formula; symmetry; case; method; remark; result; measured
Cd₂SSe; No. 8; Cm-type order, 56% pairs of dissimilar atoms; Stillinger-Weber (force field); -; cell volume per atom 26.2 Å^3/atom; -
2H-Si; -; +3.6% biaxial strain parallel to (0001); SCC-DFTB (tight binding); without LO-TO splitting; highest phonon wavenumber at q = 0 (without LO–TO splitting) 495 cm⁻¹; unstrained Si (4-layer polytype, P63/mmc): highest zone-centre phonon = 516 cm⁻¹ (powder, Raman at room temperature)
TiTa2Nb3N6; P3m1; +1.6% biaxial strain in the (0001) plane; LAK; -; density of states within about 0.4 eV of the Fermi energy 0.284 states/eV per atom; -
PbGeBr₂I₂; No. 166; -; LDA; -; directionally averaged hole effective mass (harmonic mean) 0.656 m_0; -
CoPt2Cu; I-4m2; -; GGA-PBEsol; -; computed E_gap 0.00 eV; -
Ge₂SbAuTe₅; No. 156; -2% biaxial strain parallel to (0001); rev-vdW-DF2; -; cell volume per atom 27.2 Å^3/atom; -
LaZr₃Si₄; No. 6; -2.25% biaxial strain parallel to (001); r²SCAN; -; "cell length a 5.388 angstrom; unit-cell edge length b 3.731 angstrom; c-axis length 7.628 angstrom; D_calc 5.686 g/cm3; average nearest-neighbor distance 2.607 angstrom; min. Si–1NN distance 2.425 angstrom"; -
Zr₂NiZnAl₂; No. 12; -3% biaxial strain parallel to (001); optB88-vdW; -; density of states within about 0.2 eV of the Fermi energy 0.643 states/eV per atom; -
PbHfS₃; No. 62; ε_[010] = -1.5%, uniaxial; GGA-PBEsol; -; cell volume per atom 22.6 Å^3/atom; unstrained PbHfS3 (Pnma): volume = 23.40 Å³/atom (diffraction)
SnSi3; P-4m2; -; GFN1-xTB (tight binding); -; second-order elastic constant C44 38.49 GPa; -
bcc Fe; No. 229; -; GGA-PBEsol; -; cell volume per atom 11.0 Å^3/atom; volume = 11.64 Å³/atom (10 K, diffraction)
ZrTi₅N₆; No. 12; +2% biaxial strain parallel to (001); GGA-PBE; -; "density of states within about 0.4 eV of the Fermi energy 0.447 states/eV per atom; strain energy per atom 11.84 meV atom⁻¹; average of the two in-plane principal stresses (tension taken as positive) 9.414 GPa"; -